Calculated properties

KSr2Cu2Cl2 [P-6m2]
functional: r²SCAN
energy of formation: -1.27 eV/atom

trigonal InGaTeO6 [P312, no. 149], gap: HSE06, wavelength: 1064, thickness: 500
functional: an independent-particle absorption spectrum (r²SCAN, shifted to HSE06's gap)
Abbe number: 22.0

Tm6Zn23 [Fm-3m]
functional: r²SCAN
mean linear thermal expansion at 300 K in the full quasi-harmonic approximation by r2SCAN: 18.5 10⁻⁶/K
share of the positive part of the expansion at 300 K that modes with a negative Grüneisen parameter cancel, by r2SCAN: 0.0 %
product of Young's modulus and the square of r2SCAN's mean linear expansion at 300 K: 35.7 J/(m³ K²)

tetragonal CsCaCl3 [I4/mcm, no. 140]
functional: r²SCAN+rVV10
net moment: 0.00 μB/atom

Pb2O(SO4) [C2/m]
functional: HSE
theoretical band gap: 4.30 eV

rhombohedral MgCN2 [R-3m, no. 166]
functional: r²SCAN+rVV10
bulk modulus: 109 GPa

Mg2NF [I41/amd]
functional: HSE
theoretical least direct gap: 3.70 eV

orthorhombic ZnIn2Se3S [Amm2, no. 38]
functional: optB86b-vdW
net moment: 0.00 μB/atom

NiS [P4/nmm]
functional: r²SCAN+rVV10
volume: 16.1 Å³/atom
lab value: NiS (R3m): volume 13.96 Å³/atom (diffraction)

cubic Li2InSn [F-43m, no. 216]
functional: GGA-PBE
net moment: 0.00 μB/atom

rhombohedral TmAl3(BO3)4 [R32, no. 155]
functional: r²SCAN
largest coupling of a longitudinal thickness vibration: 2.1 %
largest longitudinal piezoelectric strain coefficient: 5.0 pC/N
largest longitudinal piezoelectric stress coefficient: 0.89 C/m²
largest transverse coefficient e31,f of a clamped film: 1.45 C/m²
largest longitudinal piezoelectric voltage coefficient: 52.0 mV m/N
largest harvesting figure e31,f²/ε: 24.0 GPa

wurtzite ZnTe
functional: r²SCAN, for one domain at 0 K
size of the longitudinal piezoelectric coefficient d along c: 1.7 pC/N

orthorhombic K4MgZnO4 [Pbam, no. 55], start: r²SCAN
functional: G₀W₀@r²SCAN
least direct gap by G0W0 from r2SCAN: 4.89 eV
excess of the least direct gap over the band gap by G0W0 from r2SCAN: 0.03 eV

Ba3(BO3)P [P63/mmc]
functional: r²SCAN
volume: 22.4 Å³/atom
lab value: volume 22.13 Å³/atom (diffraction)

LaY2PdAg2 [P4/mmm]
functional: GGA-PBEsol
volume: 23.2 Å³/atom

tetragonal CdGeN2 [P41212, no. 92]
functional: r²SCAN
net moment: 0.00 μB/atom

monoclinic CaZn(SCN)4 [C2, no. 5]
functional: DD-r²SCANH with spin-orbit coupling
excess of the least direct gap over the band gap by DD-r2SCANH: 0.09 eV

tetragonal K2TiOF4 [P4/mmm, no. 123]
functional: r²SCAN
volume: 16.6 Å³/atom

tetragonal CaAl4 [I4/mmm, no. 139]
functional: r²SCAN
density: 2.34 g/cm³
energy above competing phases: 1 meV/atom
cohesive energy: 3.51 eV/atom
states at Fermi level: 0.28 per eV per atom
lab value: CaAl4 (phase not stated): density 2.33 g/cm³ (X-ray density)

cubic K2NbSbO6 [Fm-3m, no. 225]
functional: GGA-PBEsol
density: 5.13 g/cm³

tetragonal YNbGeH [I4/mmm, no. 139]
functional: GGA-PBEsol
energy of formation: -0.74 eV/atom

orthorhombic Sr2BiTaO6 [Cmc21, no. 36]
functional: r²SCAN
density-of-states mass of the electrons: 2.59 mₑ
electron mass in the lightest direction: 0.45 mₑ
electron mass in the heaviest direction: 11.92 mₑ
electrons' distance to the next band at their edge: 1.10 eV
density-of-states mass of the holes: 6.12 mₑ
hole mass in the lightest direction: 2.00 mₑ

NaZn2ScS4 [P-3m1]
functional: r²SCAN
volume: 19.9 Å³/atom

hexagonal Ca3La3(BO3)5 [P63mc, no. 186]
functional: r²SCAN
volume: 11.8 Å³/atom
lab value: volume 11.81 Å³/atom (293 K, diffraction)